DFT results

| Crystal | Symmetry | Case | Theory | Volume [Å³ per atom] | experimental value |
|---|---|---|---|---|---|
| beta-Na3SbS4 | - | - | r2SCAN+rVV10 | 22.5 | Na3SbS4 (P-421c): volume 23.39 Å³/atom (diffraction) |
| LiFeGe | Cmcm, orthorhombic | NM calculation | r²SCAN | 12.0 | - |
| Sr2CaAlO4F | Fmmm, orthorhombic | - | HSE | 13.4 | - |
| Ba3Sn2O5S2 | I4/mmm, tetragonal | - | r²SCAN | 18.1 | - |
| Ni4Al3Si2 | R-3m, rhombohedral | - | r²SCAN | 12.3 | - |
| Mg2PdO4 | Imma, orthorhombic | - | r²SCAN | 10.9 | - |
| Mn2CrHf2N5 | R3m, rhombohedral | - | r2SCAN+rVV10 | 10.8 | - |
| Cs2ZnS2 | Ibam, orthorhombic | - | r²SCAN | 32.3 | - |
| MgB | P63/mmc, hexagonal | - | r²SCAN | 12.6 | - |
| MgGa | I41/a | - | GGA-PBE | 19.7 | volume 19.16 Å³/atom (diffraction) |
| Sr4ZrRu3O12 | P21/c | - | r²SCAN | 12.5 | - |
| La2NiMnO6 | C2/m, monoclinic | - | r2SCAN+U | 11.6 | - |